Simulation summary

At the MACE-MPA-0 (machine-learned potential) level, Na2LaLuO4 (space group I-4m2) shows a bulk elastic modulus of 93 GPa.
At the PBEsol+D3 level, BiSbSe3 (space group R3m) shows a bulk elastic modulus of 52 GPa.
According to DFT-PBEsol, Al3GaSb3Bi (space group Pmm2) has a bulk elastic modulus of 51 GPa.
At the PBE+D3(BJ) level, ordered GaTe0.25Se0.5S0.25 (space group P3m1) shows a bulk elastic modulus of 31 GPa.
At the SevenNet-l3i5+D3(BJ) (machine-learned potential) level, AlInPO5 (space group P1) shows a bulk elastic modulus of 66 GPa.
According to PBEsol+D3(BJ)-ATM, RuRh (space group P4/mmm) has a bulk elastic modulus of 340 GPa.
At the PET-OMat-S (machine-learned potential) level, PtPdNi2SiGe3 (space group Pm) shows a bulk elastic modulus of 136 GPa.
At the DFT-PBEsol level, face-centered cubic elemental ruthenium shows a bulk elastic modulus of 344 GPa. As measured, Ru (P63/mmc) has a bulk modulus of 321 GPa.
According to PET-MAD-S 1.6+D3(BJ) (machine-learned potential), Sb4S3Se3 (space group Pm) has a bulk elastic modulus of 22 GPa.
According to SevenNet-0 (machine-learned potential), TiNbGe4 (space group F222) has a bulk elastic modulus of 130 GPa.
According to MACE-MPA-0 (machine-learned potential), V2FeCoPd6Ni6 (space group I-42m) has a bulk elastic modulus of 194 GPa.
At the DFT-PBE level, Zn3Sb2P4 (space group P-43m) shows a bulk elastic modulus of 54 GPa.
At the DFT-PBE level, ordered ScTa0.5Nb0.5O4 (space group C2) shows a bulk elastic modulus of 150 GPa.
According to DFT-PBEsol, TlGaTe2 (thallium gallium ditelluride) (space group I4/mcm) has a bulk elastic modulus of 29 GPa.
At the DFT (LDA) level, Ge2BiSbTe5 (space group R3m) shows a bulk elastic modulus of 38 GPa.
At the SevenNet-0 (machine-learned potential) level, Rh3Co2Ni (space group R32) shows a bulk elastic modulus of 171 GPa.
At the PBE+D3(BJ) level, SnPtSSe3 (space group Pm) shows a bulk elastic modulus of 48 GPa.
According to SevenNet-l3i5 (machine-learned potential), Hf7TiC5 (space group Cm) has a bulk elastic modulus of 169 GPa.
At the DFT-PBE level, Na2LiRh3O6 (space group C2/m) shows a bulk elastic modulus of 118 GPa.
According to PET-OMat-S (machine-learned potential), ordered In0.25Ga0.25Al0.5Sb0.25As0.75 (space group Pm) has a bulk elastic modulus of 54 GPa.
At the PET-OMAD-S (machine-learned potential) level, In2Ga4P2Sb3As (space group P1) shows a bulk elastic modulus of 55 GPa.
At the DFT-PBE level, GeSi3C3Sn (space group P3m1) shows a bulk elastic modulus of 128 GPa.
According to MACE-MPA-0 (machine-learned potential), α-LiGaO2 (space group R-3m) has a bulk elastic modulus of 125 GPa.
According to MACE-MPA-0 (machine-learned potential), Na2TaAsO6 (space group R-3) has a bulk elastic modulus of 150 GPa.